Computed values

compound	space group	case	method	remark	result	experiment
Pb$_{2}$Sn$_{2}$S$_{3}$Te	#2	neutral tin vacancy (VSn), relative to the pure elements, supercell of 32 atoms	BEEF-vdW	doubtful: it includes the strain energy of another functional's geometry	energy of formation 1.18 eV	-
(110) WRh surface	#123	9.7 Å thick film	WC	-	WF 4.32 eV	-
Ni7SiAl8	Cmmm	middle pair	DFT (r2SCAN)	-	density of states within about 0.4 eV of the Fermi energy 0.315 states/eV per atom; E$_{int}$ of the pair (< 0 for attraction) 0.354 eV	-
V4Mo5	C2/m	-	DFT (r2SCAN)	-	lattice parameter along the a axis 9.324 angstrom; unit cell dimension b 4.303 angstrom; length of lattice vector c 7.985 angstrom; D$_{calc}$ 8.703 g/cc; avg. NN distance r$_{NN}$ 2.636 angstrom; β angle of the conventional unit cell 125.5 deg	-
Au3Sn2Ge2	C2/m	-	PET-OMat-S (machine-learned potential)	-	heat of formation -0.05 eV per atom	-
(010) ordered Si$_{0.5}$Ge$_{0.5}$ surface	#8	7.9 Å layer with hydrogen surface passivation	DFT (PBEsol)	-	IP 4.56 eV	-
ordered Hf$_{0.25}$Ti$_{0.75}$O$_{2}$	#8	neutral oxygen vacancy (VO) (site 1 of 8), relative to the pure elements, supercell of 36 atoms	DFT (r2SCAN)	doubtful	energy of formation 5.40 eV	-
ScAuOSe	#4	-	DFT (PBEsol)	-	lattice parameter along the a axis 5.431 angstrom; unit cell dimension b 5.423 angstrom; length of lattice vector c 10.52 angstrom	-
NbMo$_{2}$Al$_{8}$	-	slab model of the (100) surface, approximately 14 Å thick, indexed in the ordered unit cell, with Ti on the outermost Al sites	DFT (PBEsol)	-	avg. NN distance r$_{NN}$ 2.642 angstrom; thickness excluding van der Waals radii 13.25 angstrom; substituent–host nearest-neighbor distance in the film 2.700 angstrom	-
MgCuAgTiS$_{4}$	#82	-	AM05	-	bulk modulus K 70 GPa	-
(001) Sr$_{5}$Ca$_{2}$ surface	#15	10.6 Å thick film	DFT (PBEsol)	-	avg. NN distance r$_{NN}$ 3.977 angstrom; distance between the top and bottom atomic planes of the slab 9.772 angstrom; smallest interatomic separation 3.916 angstrom	-
wolframite-type NiMoO$_{4}$	-	substitutional iron impurity at the molybdenum site (FeMo), 1 in every 4 substituted	DFT (r2SCAN)	not the ground state	lattice parameter along the a axis 4.485 angstrom; unit cell dimension b 5.556 angstrom; length of lattice vector c 4.845 angstrom; average of the 6 shortest interatomic distances from the doping site 1.889 angstrom; change in average atomic volume -4.063 %	-
KLaYMnO5	Imm2	-	optB86b-vdW	doubtful: it includes the strain energy of another functional's geometry	alloy formation enthalpy from the Immm parent compounds KY$_{2}$MnO$_{5}$ and KLa$_{2}$MnO$_{5}$ 10.38 meV/atom	-
InGaAl3Sb5	Cm	(010) surface, 6.6 Å film	HSE03	-	theoretical E$_{gap}$ 0.48 eV	-
(11$\bar{2}$0) Ga$_{3}$BN$_{3}$P surface	#156	4.8 Å thick film	hybrid DFT (HSE06)	-	E$_{surf}$ 1.56 J/m2	-
(010) Mg$_{2}$Ir$_{3}$Zn$_{3}$ surface	#38	5.9 Å thick film	hybrid DFT (HSE06)	-	WF 4.67 eV	-
Zr4RuAlC2	P-6m2	(11-20) surface, 8.1 Å film	DFT (PBEsol)	-	theoretical E$_{gap}$ 0.00 eV	-
In6Al3GaP2As8	C2	-	hybrid DFT (HSE06)	-	volume per atom 25.4 Å3/atom	-
Fe$_{6}$Sn	#12	-	DFT (r2SCAN)	-	lattice parameter along the a axis 7.228 angstrom; unit cell dimension b 4.177 angstrom; length of lattice vector c 6.469 angstrom; D$_{calc}$ 8.318 g/cc; avg. NN distance r$_{NN}$ 2.427 angstrom; mean bond length at the Sn site for 14-fold coordination 2.771 angstrom	-
K$_{3}$SiTe$_{3}$	#12	-	hybrid DFT (HSE06)	-	theoretical widest band gap in the vicinity of the Fermi level 2.636 eV; theoretical energy separation between the highest filled and lowest empty states 2.636 eV	-
InGa5As6	P-4m2	-	hybrid DFT (HSE06)	-	theoretical widest band gap in the vicinity of the Fermi level 1.028 eV; theoretical energy separation between the highest filled and lowest empty states 1.028 eV	-
Ir$_{4}$Al$_{3}$Sn$_{3}$	#10	-	PET-OMat-S (machine-learned potential)	-	Debye temperature (elastic) 284.6 K	-
(11$\bar{2}$0) RuIrPd surface	#156	6.8 Å thick film	DFT (PBEsol)	-	E$_{surf}$ 2.93 J/m2	-
Au$_{4}$In$_{4}$Te$_{3}$Se$_{5}$	#1	-	DFT (PBEsol)	-	m$_{e}$* 0.31 m0	-
VW$_{3}$Se$_{8}$	#25	-	rev-vdW-DF2	-	density of states within about 0.4 eV of the Fermi energy 0.349 states/eV per atom	-
(11$\bar{2}$0) CsCaSbBr$_{6}$ surface	#149	3.7 Å thick film	HISS	-	electron affinity (EA) 3.92 eV	-
(101) TaCo$_{4}$Al$_{5}$ surface	#123	5.6 Å thick film	DFT-LDA	-	theoretical E$_{gap}$ 0.00 eV	-
La$_{5}$B$_{2}$N$_{4}$O$_{2}$	#2	neutral boron vacancy (VB), supercell of 26 atoms	DFT (PBEsol)	doubtful: it relaxed to a cell whose proportions differ from the given one's by over 8%	density of states within about 0.4 eV of the Fermi energy 0.235 states/eV per atom	-
AgSbTe$_{2}$	#12	-	DFT (r2SCAN)	-	volume per atom 28.3 Å3/atom	AgSbTe2 (P4/mmm): volume 27.91 Å³/atom (293 K, diffraction)
YGa$_{5}$Al	#123	neutral gallium on the yttrium site (GaY), supercell of 28 atoms	hybrid DFT (HSE06)	-	density of states within about 0.4 eV of the Fermi energy 0.339 states/eV per atom	-
zinc-blende GaSb	F-43m	Ta substituting for Ga, 3.7% Ta	PBE0	-	net spin magnetic moment per cell 2 μ_B; largest single-site spin moment (m$_{max}$) 1.195 μ_B	-
PbSe$_{2}$	#140	substitutional hafnium impurity at the lead site (HfPb), 1 in every 8 substituted	optB88-vdW	doubtful	energy of substitution -1.08 eV	-